We ran DFT (PBE) on niobium phosphide (NbP) in I4_1md (remark: without LO-TO splitting) and found that its highest Γ-point phonon frequency is 386 cm-1. Experiment gives NbP (I41md) a highest zone-centre phonon of 389.2 cm⁻¹ (non-centrosymmetric body-centred tetragonal (NbAs type), single crystal, 300 K, polarized micro-Raman).
When LiCaSb in P4/nmm is calculated with WC (remark: without LO-TO splitting), the highest Γ-point phonon frequency is 394 cm-1.
We ran MACE-MPA-0 (machine-learned potential) on Th2Fe17 in R-3m (remark: without LO-TO splitting) and found that its highest Γ-point phonon frequency is 236 cm-1.
When 2H-SiC in P63mc (-0.5% uniaxial strain along [0001]) is calculated with Tersoff (force field) (remark: without LO-TO splitting), the highest Γ-point phonon frequency is 1001 cm-1. Experiment gives unstrained SiC (3C (zinc blende), F-43m) a highest zone-centre phonon of 797.5 cm⁻¹ (292 K, FTIR reflectance).
When Mo2ZrSi2 in I4/mmm is calculated with SevenNet-l3i5 (machine-learned potential) (remark: without LO-TO splitting), the highest Γ-point phonon frequency is 496 cm-1.
When EuNiPdAl9 in P-6m2 is calculated with SevenNet-l3i5 (machine-learned potential) (remark: without LO-TO splitting), the highest Γ-point phonon frequency is 462 cm-1.
When rock-salt indium(III) nitride in Fm-3m (on the lattice of ScN) is calculated with PET-OMat-S (machine-learned potential) (remark: without LO-TO splitting), the highest Γ-point phonon frequency is 359 cm-1. When InN (F-43m) is measured, the highest zone-centre phonon is 457 cm⁻¹ (film, Raman scattering).
When GeSiO4 in Cmmm (-0.8% uniaxial strain along [100]) is calculated with DFT (PBEsol) (remark: without LO-TO splitting), the highest Γ-point phonon frequency is 880 cm-1.
When Mn2CoPt in P4/mmm is calculated with SevenNet-l3i5 (machine-learned potential) (remark: without LO-TO splitting), the highest Γ-point phonon frequency is 267 cm-1.
We ran DFT (PBEsol) on ZrSn3C4 in P-43m (+0.5% uniaxial strain along [001]) (remark: without LO-TO splitting) and found that its highest Γ-point phonon frequency is 691 cm-1.
We ran DFT (PBE) on AgLiTa2O6 in R3 (remark: without LO-TO splitting) and found that its highest Γ-point phonon frequency is 884 cm-1.
When hexagonal close-packed metallic rhodium is calculated with DFT (PBE) (remark: without LO-TO splitting), the highest Γ-point phonon frequency is 244 cm-1.
When CaTi2SnO6 in P4/mmm is calculated with DFT (PBEsol) (remark: without LO-TO splitting), the highest Γ-point phonon frequency is 768 cm-1.
When zinc-blende ZnS (+1.6% uniaxial strain along [001], other dimensions held) is calculated with PET-OMAD-S (machine-learned potential) (remark: without LO-TO splitting), the highest Γ-point phonon frequency is 272 cm-1. Measurements on unstrained ZnS (F-43m) find a highest zone-centre phonon of 277 cm⁻¹ (Raman scattering at room temperature).
We ran DFT (PBEsol) on CaAuAs in P6_3/mmc (+2% biaxial strain in the (10-10) plane) (remark: without LO-TO splitting) and found that its highest Γ-point phonon frequency is 205 cm-1.
When NaInO2 in R-3m (+1.6% biaxial strain in the (0001) plane) is calculated with DFT (PBE) (remark: without LO-TO splitting), the highest Γ-point phonon frequency is 446 cm-1.